Calculated properties

## In5PAs2Sb2 (Imm2)
M06 results
computed direct gap E$_g$,dir: 0.370 eV

## Sr$_3$Ga$_2$SnGe (Imm2, no. 44)
DFT-LDA results
density of electronic states g(E) within roughly 0.2 eV on either side of the Fermi level: 0.311 states/eV per atom

## Sc2MnAgC (P4/mmm), +0.5% uniaxial strain along [001]
PBEsol+DMFT results
max. long-lived d moment (PM state): 2.587 Bohr magnetons
maximum equal-time d-shell moment: 2.995 Bohr magnetons

## HfZrPtS6 (Cm)
r2SCAN+SOC results
electron effective mass m*: 1.66 m_0

## Mo$_2$RuNi (I4/mmm, no. 139)
optPBE-vdW results
density of electronic states g(E) within roughly 0.2 eV on either side of the Fermi level: 0.579 states/eV per atom
Fermi velocity averaged over the Fermi surface: 5.916 10⁵ m/s

## ordered In$_{0.5}$Ga$_{0.25}$Al$_{0.25}$Sb (Amm2, no. 38)
r2SCAN meta-GGA results
atomic volume: 32.1 Å³/atom

## ScPdIn$_2$ (P4/mmm, no. 123)
PET-MAD-S 1.6 (machine-learned potential) results
atomic volume: 19.8 Å³/atom

## ZnTe (P6$_4$22, no. 181), +6.75% [0001]/[1$\bar{1}$00] shear strain
PET-OMAD-S (machine-learned potential) results
remark: without LO-TO splitting
highest phonon wavenumber at q = 0 (without LO–TO splitting): 211 1/cm
experimental value: unstrained ZnTe (F-43m): highest zone-centre phonon 176.8 cm⁻¹ (inelastic neutron scattering at room temperature)

## ordered KBa$_{0.5}$Sr$_{0.5}$I$_3$ (R3, no. 146), under biaxial strain of -0.5% in the (0001) plane
r2SCAN meta-GGA results
unit-cell edge length a: 8.707 Å
lattice parameter c: 23.06 Å
ρ$_{calc}$: 3.503 g/cm3
avg. NN distance r$_{NN}$: 3.350 Å
min. Ba–1NN distance: 3.422 Å
maximum first-shell Ba–neighbour separation r$_{max}$: 3.480 Å

## V2Ga (I4/mmm)
DFT (PBEsol) results
E$_f$: -0.23 eV atom⁻¹

## Rb6OPo2 (P-3m1)
r2SCAN meta-GGA results
static dielectric constant: 8.8

## Fr$_2$NbSeCl$_5$ (I4mm, no. 107)
DFT (PBEsol) results
hole effective mass m$_h$* harmonically averaged over directions: 1.510 m_0
modulus of rigidity (Hill average): 5.36 GPa
Young's modulus E in the Hill approximation: 13.84 GPa
second-order elastic constant C$_{11}$: 20.86 GPa
second-order elastic constant C$_{12}$: 5.91 GPa

## ordered In$_{0.25}$Al$_{0.75}$N (Amm2, no. 38)
M11 results
computed bandgap energy: 8.79 eV

## Fe$_6$Pt$_4$NiPd (I4/mmm, no. 139)
EAM (force field) results
atomic volume: 12.7 Å³/atom

## NiAl (Pmmn)
HSE12s results
density of electronic states g(E) within roughly 0.2 eV on either side of the Fermi level: 0.351 states/eV per atom
Fermi velocity averaged over the Fermi surface: 7.244 10⁵ m/s

## Pt$_2$Au$_3$ (R$\bar{3}$m, no. 166), under biaxial strain of -1% in the (0001) plane
DFT-LDA results
density of electronic states g(E) within roughly 0.2 eV on either side of the Fermi level: 0.455 states/eV per atom

## YNbO4 (I41/amd)
optPBE-vdW results
E$_f$: -3.36 eV atom⁻¹

## Mg2RuGa3 (R-3m), -2% biaxial strain in the (0001) plane
PBEsol+DMFT results
max. long-lived d moment (PM state): 0.079 Bohr magnetons
maximum equal-time d-shell moment: 1.373 Bohr magnetons
mass enhancement m*/m: 1.076

## Pb$_2$SnSe$_2$Te (P$\bar{3}$m1, no. 164), under biaxial strain of +1.5% in the (10$\bar{1}$0) plane
DFT (PBEsol) results
computed bandgap energy: 0.00 eV

## NbNiSi (P4/nmm)
MACE-MPA-0 (machine-learned potential) results
atomic volume: 13.8 Å³/atom

## ordered Na$_2$S$_{0.5}$Se$_{0.5}$ (R$\bar{3}$m, no. 166)
RS-DDH results
computed bandgap energy: 3.90 eV

## CaHfN$_2$ (P4/nmm, no. 129)
DFT (PBEsol) results
computed direct gap E$_g$,dir: 1.673 eV

## ordered Zn$_{0.5}$Cd$_{0.5}$Ga$_2$O$_4$ (C2/m, no. 12)
HSE06 hybrid DFT results
computed bandgap energy: 2.73 eV

## VZrPtS6 (P3m1)
rVV10 results
E$_f$: -1.00 eV atom⁻¹